Simulation summary

HSE06+D3 gives triclinic C8H10BrNO [No. 2] a volume of 9.8 Å³/atom. When it is measured, the volume is 10.09 Å³/atom (295 K, diffraction). PET-OMat-S (machine-learned potential) gives hexagonal HfNi6Ge4 [No. 187] a volume of 13.3 Å³/atom.